Calculated properties

* trigonal TiZr₃Sb₂As₂ (space group P3m1), Y_Zr (site 2 of 3), 1 in 12: GGA-PBEsol electronic DOS in a window of about ±0.4 eV centered on the Fermi energy 0.400 states/eV per atom
* trigonal TiWSi₂C₄ (space group P3m1): LAK electronic DOS in a window of about ±0.4 eV centered on the Fermi energy 0.266 states/eV per atom
* orthorhombic V₂ZnO₆ (space group Amm2), Vac_O× (2-fold site), 36-atom cell: r²SCAN+D3(BJ)-ATM (remark: doubtful: the cell isn't fully relaxed) net spin magnetisation per cell 2 μB, largest atomic spin magnetic moment 0.736 μB
* tetragonal AlSc₄Mg₃ (space group P4/mmm), (1 1 0) facet, 9.9 Å film: vdW-DF2 (remark: doubtful: it includes the strain energy of another functional's geometry) γ_surf 1.01 J m-2
* Fe3PtNi4 (space group I4/mmm), Ga substituting for Pt, 1 in 4: r²SCAN substitution energy 0.26 eV
* InAl3As2Sb2 (space group R3m), (11-20) surface, 8.5 Å film: r²SCAN+D3(BJ)-ATM IP 5.22 eV
* monoclinic Al₃Ga₃In₂P₈ (space group Pm), Ti_Al (site 2 of 3), 1 in 6: GGA-PBEsol net spin magnetisation per cell 1 μB, largest atomic spin magnetic moment 0.663 μB
* tetragonal Sc₂AsSb (space group P4/mmm), (1 1 0) facet, 16.9 Å film: GGA-PBEsol γ_surf 0.62 J m-2
* Hf5Te4 (space group I4/m), (101) surface, 7.0 Å film: SOGGA electronic DOS in a window of about ±0.2 eV centered on the Fermi energy 0.810 states/eV per atom
* BaAlSnH, (11-20) film, about 11 Å thick (on the ordered crystal's own axes): mTASK calculated direct band gap 1.203 eV
* Na2UF6 (space group P-3): PBEsol0 calculated energy gap between occupied and unoccupied states 4.287 eV, largest atomic spin magnetic moment 1.977 μB
* monoclinic ZnLi₂GeSe₄ (space group Pc), Pb_Li (site 1 of 2), 1 in 8: r²SCAN substitution energy 2.78 eV
* rhombohedral Cd₃MgSTe₃ (space group R3m), V_Te× (next to 1 Cd and 3 Mg), 32-atom cell, from the pure elements: LDA (remark: doubtful: it includes the strain energy of another functional's geometry) E_f 3.43 eV
* tetragonal GaZn₂PN₄ (space group I4̄), (1 0 0) facet, 4.5 Å film: LDA electron affinity 5.08 eV
* hexagonal ScLuLa₂O₆ (space group P6̄m2): SevenNet-0 (machine-learned potential) modulus of rigidity (Hill average) 55.55 GPa, Hill Young's modulus EH 147.1 GPa, elastic modulus C11 214.5 GPa, elastic modulus C12 120.3 GPa, elastic modulus C13 98.07 GPa, elastic modulus C33 194.2 GPa
* tetragonal ZnTaTi₂ (space group P4/mmm), (1 1 0) facet, 4.5 Å film: BEEF-vdW work function φ 4.38 eV
* rhombohedral In₃ScSi₄O₁₄ (space group R3̄m): GGA-PBEsol calculated E_gap 2.42 eV
* Al₂PtCa, (112̄0)-oriented slab, about 9 Å thick (on the ordered crystal's own axes), with Mg for the outermost Al: HSE work function φ 3.53 eV
* tetragonal Ga₂Te₅ (space group I4/m), (1 0 1) facet, 20.6 Å film: rMGGAC calculated direct band gap 1.802 eV; vs lab value: Ga2Te5 (I4/m): smallest direct gap 1.36 eV (film, optical absorption corrected for scattering)
* tetragonal CrMo₃ (space group P4/mmm): r²SCAN electronic DOS in a window of about ±0.4 eV centered on the Fermi energy 0.653 states/eV per atom
* Mn3Si (space group Fm-3m), Re substituting for Mn (next to 4 Mn and 4 Si), 1 in 24: PBEsol+DMFT largest long-lived d-shell local moment in the paramagnetic state 2.266 μB, maximum instantaneous local moment of a d shell 2.726 μB
* tetragonal InAu₂Pd (space group P4/mmm), Pt_Au, 1 in 16: r²SCAN a-axis lattice constant 4.064 Å, length of lattice vector c 4.206 Å, doped-site bond distance d_avg, averaged over the 12 nearest neighbours 2.886 Å, lattice volume change on a per-atom basis -0.523 %
* rhombohedral CuNiSrSi (space group R3m), (112̄0) facet, 10.1 Å film: HSE (remark: doubtful: it includes the strain energy of another functional's geometry) γ_surf 1.15 J m-2
* rhombohedral VNa₃O₃S (space group R3c): HSE calculated widest gap in the density of states around EF 4.339 eV, calculated energy gap between occupied and unoccupied states 4.339 eV